Simulation summary

Within r2SCAN+D3(BJ), a 2D form of rhombohedral Sb2Te3 (space group R-3m) (2L) is found to have an electron affinity (EA) of 4.21 eV.
The neutral point defect V_N in Li3N (space group P6/mmm) (cell size N_atoms = 32) was studied in DFT (PBEsol), where its mean outward displacement of first-shell atoms from the defect site equals 0.170 Å and its maximum displacement of a host atom from its unrelaxed position equals 1.023 Å.
Within DFT (r2SCAN), the point defect In_Hf (site 1 of 2) in ordered Hf0.75Zr0.25O2 (space group Pmm2) (1 out of 6) is found to have a net spin magnetic moment per cell of 1 μB and a largest single-site spin moment (m_max) of 0.148 μB.
ordered Ga0.5Al0.5As0.5P0.5 (space group Cm) was studied in DFT (r2SCAN), where its V/N equals 21.6 A^3/atom.
Within DFT (PBE), ordered SrZr0.5Ti0.5O3 (space group I4/m) is found to have a static relative permittivity of 111.5.
ordered Cd0.5Zn0.5S0.5Se0.5(11-20) (space group R3m) (10.0 Å slab) was studied in HSE06@PBE, where its valence band maximum below the vacuum level equals 6.31 eV.
Within DFT (PBEsol), the neutral point defect V_Se in ordered MnS0.5Se0.5 (space group R-3m) (28 atoms per supercell, pure elements as reference) is found to have a formation energy E_f of 2.68 eV.
Ta2CAl(11-20) (space group R-3m) (6.2 Å slab) was studied in MS2, where its work function Φ equals 3.78 eV.
ordered Zr0.5Ti0.5N(10-10) (space group R-3m) (3.6 Å slab) was studied in DFT-LDA, where its work function Φ equals 3.28 eV.
Within DFT (PBEsol), SrSi2 (space group P4132) is found to have an enthalpy of formation of -0.42 eV/atom. Experiment gives SrSi2 (I41/amd) a formation enthalpy of -120.9 kJ/mol (298 K, Knudsen effusion mass spectrometry and weight loss).
hcp Rh (space group P63/mmc) was studied in DFT (PBEsol), where its N(E) within ~0.2 eV of EF equals 1.620 states/eV per atom.
Within DFT (r2SCAN), Si3Sn2Ge (space group Cm) (remark: doubtful: it includes the strain energy of another functional's geometry) is found to have an enthalpy of formation of 0.11 eV/atom.
Within HSEsol, ordered Hf0.5Ti0.5O2(001) (space group P2/c) (7.7 Å slab) is found to have a valence band maximum below the vacuum level of 7.13 eV.
Within DFT (PBE), NbWC2 (space group P4/mmm) is found to have a N(E) within ~0.2 eV of EF of 0.404 states/eV per atom and an average electron speed at the Fermi level of 8.149 10⁵ m/s.
Within DFT (PBEsol), the (0001) surface of hcp Ru (space group P63/mmc) (17.2 Å film) is found to have a surface formation energy of 3.05 J m⁻².
Within optB88-vdW, a 2D form of ZrNCl (space group R-3m) (2L) is found to have a hole eff. mass (directional harmonic avg.) of 1.438 m₀.
MgHf (space group R-3m) was studied in LAK, where its N(E) within ~0.4 eV of EF equals 0.650 states/eV per atom.
The point defect Al_Cd (next to 3 Se and 1 Te) in ordered Zn0.5Cd0.5Se0.75Te0.25 (space group P3m1) (Al doping level: 12.5%) was studied in DFT (PBEsol), where its a equals 4.217 Å, its unit cell dimension c equals 13.84 Å, its avg. dopant–NN distance (4 neighbors) equals 2.508 Å and its relative variation of the volume per atom equals -0.115 %.
The neutral point defect Cd_Ag in AgCd (space group Pm-3m) (32-atom cell, Ag-rich growth conditions) was studied in DFT (PBEsol), where its formation energy E_f equals 0.32 eV.
The neutral point defect V_Ga (site 2 of 2) in In3Ga2AlAs6 (space group Cm) (cell size N_atoms = 36) was studied in DFT (PBE), where its computed energy gap between occupied and unoccupied states equals 0.000 eV.
Within DFT (PBEsol), MnBi(11-20) (space group P63/mmc) (4.1 Å slab) is found to have a work function Φ of 4.13 eV.
Within DFT (PBE), a slab model of the (110) surface of Co2Pd (approx. thickness: 7 Å, orientation: {100} (parent cubic basis), substitution: Cu for outermost Pd) is found to have a computed energy gap of 0.00 eV.
Within DFT (PBEsol), HfTiC(11-20) (space group R3m) (7.9 Å slab) is found to have a surface formation energy of 3.02 J m⁻².
The neutral point defect V_Al (site 1 of 2) in ordered In0.5Al0.5P (space group P3m1) (cell size N_atoms = 32) was studied in PBE+D4 (remark: doubtful: the moment doesn't fit the electron count, so bands are partly filled on this k-mesh), where its net spin magnetic moment per cell equals 1.556 μB and its largest single-site spin moment (m_max) equals 0.222 μB.